Ba2ScTaO6 [Pmm2] | B3LYP | calculated E_gap 2.80 eV; vs measured: Ba2ScTaO6 (Fm-3m): band gap 4.66 eV (powder, diffuse reflectance)
BaCu3Ru4O12 [Im-3, cubic] | DFT (PBE) | calculated E_gap 0.00 eV
ordered Ba0.5Ca0.5Sb2 [Pm, monoclinic], -3% (100) biaxial strain | PW91 | calculated E_gap 0.00 eV
BN (boron nitride), 2D slab | HSEsol | calculated E_gap 5.77 eV
PtHg2GaPb2 [R-3m, rhombohedral], under +3% shear between [0001] and [11-20] | DFT (PBE) | calculated E_gap 0.00 eV
TaW2ReS8 [P-6m2, hexagonal] | DFT (PBE) | calculated E_gap 0.00 eV
PbGe7 [P3m1, trigonal] | SCAN | calculated E_gap 0.00 eV
SrFeOTe [Cmcm, orthorhombic] | DFT (PBEsol) | calculated E_gap 0.00 eV
Ag6CS [P-6m2, hexagonal], fixed Na6CS cell | DFT (PBE) | calculated E_gap 0.00 eV
GeSc2Se2Te2 [I-4m2, tetragonal], +1.6% (001) biaxial strain | HSEsol | calculated E_gap 0.86 eV
ordered Hf0.75Ti0.25S0.75Se1.25 [P3m1, trigonal] | PBE+D3(BJ) | calculated E_gap 0.00 eV
BiRuO3 [R3c, rhombohedral], uniaxial [0001] strain of -1.5% | WC | calculated E_gap 0.00 eV
In2Ga2SSe3 [R3m], +0.8% biaxial strain in the (0001) plane | PBE+D3(BJ) | calculated E_gap 0.26 eV
TiSnS2Se2 [Pm] | DFT-LDA | calculated E_gap 0.00 eV
rhombohedral barium titanium oxide [R3m, rhombohedral] | HSE03 | calculated E_gap 3.81 eV; vs measured: BaTiO3 (tetragonal, P4mm): band gap 3.3 eV
SnC (tin carbide) [P63mc, hexagonal], uniaxial [1-100] strain of +1.5% | HSE03 | calculated E_gap 1.49 eV
CuO [Cmce], -2.4% biaxial strain in the (001) plane | DFT-LDA | calculated E_gap 0.00 eV
rock-salt calcium telluride [Fm-3m, cubic] | DFT (PBEsol) | calculated E_gap 1.35 eV; vs measured: optical gap 4.1 eV
Cs2Al2SO3 [R-3m, rhombohedral], +1.5% (0001) biaxial strain | GLLB-SC | calculated E_gap 6.33 eV
ordered In0.75Ga0.25P [Amm2, orthorhombic], +1.5% (001) biaxial strain | GW (G0W0@PBE) | calculated E_gap 1.06 eV; vs measured: In0.75Ga0.25P (P63mc): band gap 1.6 eV (nanostructure, 10 K, photoluminescence assigned to band-to-band emission)
ordered InAs0.5Sb0.5 [P3m1, trigonal], fixed Ga2AsSb cell | MS2 | calculated E_gap 0.00 eV; vs measured: InAs0.5Sb0.5 (alloy, zinc blende, F-43m): band gap 0.11 eV (film, 5 K, magneto-infrared transmission)
ordered LiGa0.5Al0.5O2 [C2/m, monoclinic] | HSE06@PBE | calculated E_gap 6.58 eV
TiSi2 (titanium disilicide) [I4/mmm, tetragonal] | PW91 | calculated E_gap 0.00 eV; vs measured: TiSi2 (face-centred orthorhombic, Fddd): band gap 0 eV (a metal, no gap)
Ba2BiTaO6 [R-3] | BLYP | calculated E_gap 2.69 eV; vs measured: Ba2BiTaO6 (R-3): band gap 3.2 eV (film, 40 nm, optical absorption)